{"formula": "GdCo₂Sn₄", "sg": "#62", "xc": "PBE+U", "magnetic moment [Bohr magnetons per atom]": 1.01}
{"formula": "NaLiH₂", "sg": "#123", "xc": "PET-OMAD-S+D3(BJ) (machine-learned potential)", "single-crystal elastic constant C44 [GPa]": 26.03, "ν (Hill average)": 0.140, "longitudinal wave speed cL in a polycrystal [km s⁻¹]": 7.219, "S-wave velocity of the polycrystalline material [km s⁻¹]": 4.673, "θD from the mean sound velocity [K]": 703.4}
{"formula": "GeSi2N4", "sg": "Pm", "case": "+1.6% uniaxial strain along [001], other dimensions held", "xc": "DFT-PBEsol", "hole effective mass (harmonic mean over directions) [m0]": 1.206, "uniaxial tensile stress (negative in compression) [GPa]": 5.758}
{"formula": "ZnSiN₂", "sg": "#160", "case": "on the lattice of ZnGeN2", "xc": "PBE+D3", "remark": "without LO-TO splitting", "ω_max(Γ) [cm-1]": 916}
{"formula": "SnSe₂", "case": "two-dimensional (2D) nanosheet", "xc": "PBE0@PBE", "computed direct band gap [eV]": 2.488}
{"formula": "AuPbO₂", "sg": "#194", "case": "+1.6% uniaxial strain along [0001]", "xc": "DFT-PBEsol", "V/N [Å3/atom]": 18.2}
{"formula": "ZrO2", "sg": "P42/nmc", "experiment": "ZrO2 (ZrO2 type, 7-coordinated, P21/c): bulk modulus = 210 GPa", "xc": "DFT-PBEsol", "bulk modulus [GPa]": 191}
{"formula": "Sr₂SnTiO₆", "sg": "#38", "xc": "DFT-PBE", "V/N [Å3/atom]": 13.2}
{"formula": "Ca2SiN2Cl2", "sg": "C2/m", "case": "at 2 GPa", "xc": "DFT-PBE", "D_calc [g/cm³]": 2.527, "average distance from each atom to its closest neighbor [Å]": 2.161, "mean distance between the calcium site and the 3 closest atoms [Å]": 2.385}
{"formula": "AuCdGe₈", "sg": "#65", "xc": "DFT-PBE", "V/N [Å3/atom]": 21.8}
{"formula": "Cd₆TeS₃Se₂", "sg": "#8", "case": "-1% biaxial strain in the (001) plane", "xc": "Stillinger-Weber (force field)", "E_strain [meV atom⁻¹]": 1.845, "half-trace of the in-plane stress tensor (compression negative) [GPa]": -1.093}
{"formula": "GaAl6P7", "sg": "R3m", "xc": "DFT-PBEsol", "conduction-band effective mass [m0]": 0.33}
{"formula": "K₂AgBi", "sg": "#63", "case": "+0.75% uniaxial strain along [100]", "xc": "GLLB-SC", "computed energy gap [eV]": 2.01}
{"formula": "Ga₅AlP₃As₃", "sg": "#25", "case": "-2% uniaxial strain along [001]", "xc": "GFN1-xTB (tight binding)", "V/N [Å3/atom]": 22.7}
{"formula": "WMoN₂", "sg": "#164", "xc": "DFT-PBE", "remark": "doubtful: it includes the strain energy of another functional's geometry", "relative energy E_rel (reference: Cm ordering) [meV atom⁻¹]": 12.82}
{"formula": "Bi₂O₂Se", "sg": "#139", "experiment": "volume = 18.49 Å³/atom (diffraction)", "xc": "DFT-PBEsol", "V/N [Å3/atom]": 18.2}
{"formula": "MgMn₆Sn₆", "sg": "#191", "case": "spins ferromagnetic", "xc": "DFT-r2SCAN", "magnetic moment [Bohr magnetons per atom]": 1.27}
{"formula": "rocksalt InN", "experiment": "bulk modulus = 163 GPa (rock-salt, high-pressure phase, zero-pressure value, energy-dispersive XRD)", "xc": "DFT (LDA)", "bulk modulus [GPa]": 190}
{"formula": "CrFe₂", "sg": "#69", "case": "+0.5% biaxial strain in the (001) plane", "xc": "DFT-PBEsol", "V/N [Å3/atom]": 10.9}
{"formula": "IrNi₃Si₈", "sg": "#166", "xc": "DFT-PBE", "mean density of states in a window of roughly ±0.4 eV centred on EF [states/eV per atom]": 0.262}
{"formula": "CuAg₂Sn", "sg": "#225", "xc": "LDA+SOC", "mean density of states in a window of roughly ±0.2 eV centred on EF [states/eV per atom]": 0.229, "mean magnitude of the group velocity on the Fermi surface [10⁵ m/s]": 11.34}
{"formula": "In₂GaYN₄", "sg": "#6", "case": "+2% uniaxial strain along [001], other dimensions held", "xc": "DFT (LDA)", "hole effective mass (harmonic mean over directions) [m0]": 1.905}
{"formula": "CdHgTe2", "sg": "P3m1", "case": "+2% biaxial strain in the (0001) plane", "xc": "TPSS", "V/N [Å3/atom]": 37.4}
{"formula": "TaSiC₂", "sg": "#160", "xc": "DFT-PBEsol", "θD from the mean sound velocity [K]": 494.3}
{"formula": "In₄BAsSb₄", "sg": "#166", "xc": "DFT-r2SCAN", "mean density of states in a window of roughly ±0.2 eV centred on EF [states/eV per atom]": 0.478}
{"formula": "InGaAlAs₃", "sg": "#156", "xc": "DFT-PBE", "remark": "doubtful: the gap is so narrow that the bands may be inverted", "conduction-band effective mass [m0]": 0.03}
{"formula": "NiCu₄Zn₅", "sg": "#123", "case": "+1.6% biaxial strain in the (001) plane", "xc": "PET-OMat-S (machine-learned potential)", "V/N [Å3/atom]": 12.8}
{"formula": "SrAl₂ZrO₆", "sg": "#123", "case": "at 4 GPa", "xc": "DFT-PBEsol", "V/N [Å3/atom]": 9.8}
{"formula": "GeSi₅", "sg": "#44", "case": "+3% uniaxial strain along [001], other dimensions held", "xc": "DFT-PBEsol", "frequency of the lowest Γ-point optical mode (negative values denote imaginary frequencies) [cm-1]": 115.4}
{"formula": "Na₃F₂Cl", "sg": "#15", "xc": "DFT-r2SCAN", "relative energy E_rel (reference: Immm ordering) [meV atom⁻¹]": -1.638}
{"formula": "ceria (CeO₂)", "sg": "#225", "case": "+2% biaxial strain in the (111) plane, other dimensions held", "experiment": "unstrained CeO2 (fluorite, Fm-3m): highest zone-centre phonon = 465 cm⁻¹", "xc": "DFT-PBEsol", "remark": "without LO-TO splitting", "ω_max(Γ) [cm-1]": 409}
{"formula": "1T-HfTe₂", "sg": "#164", "xc": "r2SCAN+D3(BJ)", "bulk modulus [GPa]": 26}